NaH2P3O9 (space group P-1), on the lattice of NaH2As3O9 by r2SCAN => calculated bandgap 5.69 eV
YTl2GaSe4 (space group P2/m) by PBEsol => average distance from the Y site to its 6 nearest neighbors 2.830 Å
Y3InN4 (space group C2/m) by PBE => D_calc 6.327 g cm⁻³, mean nearest-neighbour (NN) spacing 2.417 Å, cell parameter a 11.33 Å, b lattice parameter 3.449 Å, lattice constant c 5.959 Å, β angle of the conventional unit cell 99.38 °
rock-salt LiBr (space group Fm-3m) by PET-MAD-S 1.6 (machine-learned potential) => Voigt–Reuss–Hill shear modulus 18.67 GPa, VRH Young's modulus 45.73 GPa, elastic stiffness coefficient c11 49.34 GPa, elastic stiffness coefficient c12 16.82 GPa, elastic stiffness coefficient c44 20.48 GPa, VRH Poisson's ratio 0.225 [lab value: shear modulus = 15.06 GPa (rock salt, 295 K, Hill average of single-crystal elastic constants, ultrasonic pulse), Young's modulus = 37.67 GPa (NaCl structure, polycrystal, 298 K, Voigt-Reuss-Hill average of single-crystal constants, from single-crystal elastic constants), C11 = 39.2 GPa (NaCl type, single crystal, 300 K, adiabatic), C12 = 18.8 GPa (rock salt, single crystal), C44 = 19.3 GPa, Poisson's ratio = 0.256 (298 K, isotropic value quoted from compiled elastic data)]
SrMgCuBi2 (space group P3m1) by PBE => lowest optical-branch frequency at the BZ center (negative for an imaginary mode) 42.27 1/cm
ordered PbS0.5Se0.5 (space group R-3m) by rev-vdW-DF2 => D_calc 7.825 g cm⁻³, mean nearest-neighbour (NN) spacing 3.013 Å, cell parameter a 4.288 Å, lattice constant c 21.00 Å, shortest Pb–X distance (X any atom) 2.993 Å
ordered GaP0.5As0.5 (space group P3m1) by PBEsol => Debye temperature from elastic constants 377.7 K
DyFeCo4 (space group P-6m2), +1% biaxial strain in the (0001) plane, other dimensions held by PBEsol => mean nearest-neighbour (NN) spacing 2.474 Å, d_min(Co–first shell) 2.404 Å, longest center-to-vertex distance in the Co coordination polyhedron 2.452 Å
YInN2 (space group P21/m) by HSE06@PBE => calculated smallest valence-to-conduction band gap at the same k-point 1.675 eV
Hg2AsF (space group P-6m2), +1.5% biaxial strain in the (0001) plane by AM05 => density of states within about 0.2 eV of the Fermi energy 0.293 states/eV per atom, Fermi-surface average of vF 5.658 10⁵ m/s
WSiGe2 (space group P-4m2) by PBEsol => ρλ perpendicular to the c-axis 11.60 10⁻¹⁶ Ω m², ρλ product along [001] 13.41 10⁻¹⁶ Ω m²
HfZr2GeO8 (space group Amm2) by r2SCAN (remark: doubtful) => reciprocal of the direction-averaged inverse hole effective mass 1.711 m_e
SrGeS3 (space group R32) by MACE-MPA-0 (machine-learned potential) (remark: without LO-TO splitting) => highest-frequency Γ mode without LO–TO splitting 331 1/cm
Ge3Si (space group P63mc) by MS2 (remark: doubtful: it includes the strain energy of another functional's geometry) => formation energy per atom 0.03 eV per atom
SrPbZr2S6 (space group Pmm2) by HSE06@PBE => calculated smallest valence-to-conduction band gap at the same k-point 1.859 eV
bronze-phase TiO2, -3% uniaxial strain along [010], other dimensions held by GFN1-xTB (tight binding) => reciprocal of the direction-averaged inverse hole effective mass 2.752 m_e, E_strained − E_unstrained 7.884 meV per atom, applied uniaxial stress (σ > 0 for tension) -8.377 GPa [lab value: unstrained TiO2 (anatase, I41/amd): hole mass = 0.8 m_e (298 K)]